With DFT-PBEsol, we obtain for AlNbO4 (I41md) (+2.25% shear strain between [001] and [100]) an E_strain of 1.782 meV atom⁻¹ and a τ of 2.460 GPa.

With hybrid DFT (HSE06), we obtain for CsKSe (P4/nmm) a density ρ of 3.434 g cm⁻³, a mean NN distance of 3.377 Å, a lattice parameter along the a axis of 5.307 Å, a c-axis lattice parameter of 8.617 Å and an average nearest-neighbor distance at the 9-coordinate Se site of 3.605 Å.

Calculations on RbNaMg₂As₂ (P4mm) with PBEsol+D3(BJ) yield a hole effective mass (harmonic mean over directions) of 0.585 m_e.

With SevenNet-l3i5 (machine-learned potential), we obtain for MnRhBi (F4̄3m) a mean atomic volume of 20.4 Å³/atom.

Calculations on Al₄AsSbBi₂ (P2/m) (under 0.5 GPa) with PET-MAD-S 1.6 (machine-learned potential) (remark: without LO-TO splitting) yield a top zone-centre optical mode of 267 1/cm.

When Ti3Pt (Pm-3n) is measured, the volume is 15.91 Å³/atom (diffraction). With DFT (r2SCAN), we obtain for Ti₃Pt (Pm3̄n) a mean atomic volume of 15.8 Å³/atom.

With HSEsol, we obtain for CsKS2 (Imm2) (on the lattice of CsRbS2) a calculated band gap Eg of 2.75 eV.

When Ir3Si (I4/mcm) is measured, the formation enthalpy is -36.7 kcal/mol (298 K). With DFT (r2SCAN), we obtain for Ir₃Si (I4/mcm) a ΔEf of -0.39 eV per atom.

Calculations on Ru₃Ir (Pmm2) (using the Ru₃Ni cell parameters) with DFT (r2SCAN) yield an EPC constant λ of 0.382 and a conduction-electron mean free path at room temperature of 9.879 nm.

With HISS+SOC, we obtain for Ta3In (P4/mmm) (+1.2% biaxial strain in the (100) plane) a calculated band gap Eg of 0.00 eV.

Calculations on CdZn3Se3Te (P3m1) with r2SCAN+rVV10 yield a ΔEf of -0.67 eV per atom.

With hybrid DFT (HSE06), we obtain for TaNbMn (Imma) (remark: doubtful) a compression modulus of 143 GPa.

Calculations on HfSn3Zr4N2 (Fmmm) with mBEEF yield an electronic DOS in a window of about ±0.2 eV centered on the Fermi energy of 0.661 states/eV per atom.

With BLYP, we obtain for MgCd4S2Se3 (R3m) a hole effective mass (harmonic mean over directions) of 0.270 m_e.

With DFT (LDA), we obtain for RuPt₂Cd (P4/mmm) (remark: doubtful: it includes the strain energy of another functional's geometry) a ΔEf of -0.07 eV per atom.

With hybrid DFT (HSE06), we obtain for CsCuC₂ (P4/mmm) a mean atomic volume of 29.1 Å³/atom.